Calculated properties

Compound; Space group; System; measured; Method; Calculated electronic band gap [eV]
orthorhombic Li2HOI; Pnma, no. 62; (001) face, 6.5 Å film; -; PBE+D4; 4.0
ordered HfSe0.5S0.5Te; -; two-dimensional (2D) nanosheet; -; PBEsol; 0.0
monoclinic InGa2Al3As6; Cm, no. 8; -; -; HSE06@PBE; 1.6
Fe2P-type BaCl2; -; (10-10) face, 6.9 Å film; -; PBEsol; 5.2
monoclinic ordered Hf0.5Ti0.5O2; C2/m, no. 12; (100) face, 18.3 Å film; Hf0.5Ti0.5O2 (orthorhombic, Pbcn): optical gap = 3.42 eV (nanostructure, nanocrystalline sputtered film, allowed indirect transition, optical transmission); PBE; 2.2
Li2O; Fm-3m; -; optical gap = 6.6 eV (optical absorption); HSE06+D3(BJ); 6.6
trigonal ordered In0.5Ga0.5Se0.5Te0.5; P3m1, no. 156; -; -; HSE06; 0.8
trigonal YScO3; P3m1, no. 156; (11-20) face, 7.1 Å film; YScO3 (phase not stated): band gap = 5.8 eV (film, co-sputtered on Ge); HSEsol; 4.2
orthorhombic CrTaO4; Cmmm, no. 65; (010) face, 9.8 Å film; bulk CrTaO4 (alloy, P42/mnm): band gap = 2.82 eV (UV-vis diffuse reflectance); PBEsol; 0.0
orthorhombic Nb2CN; Pmmn, no. 59; (010) face, 6.6 Å film; -; PBE; 0.0
Ga4AlAs5; Cm; (010) surface, 8.0 Å film; Al0.2Ga0.8As (alloy, F-43m): band gap = 1.7 eV (film, host layers of quantum well solar cell); HSE06@PBE; 1.7
monoclinic ordered In0.75Ga0.25P; Cm, no. 8; -; In0.75Ga0.25P (P63mc): band gap = 1.6 eV (nanostructure, 10 K, photoluminescence assigned to band-to-band emission); PBE+D3; 0.6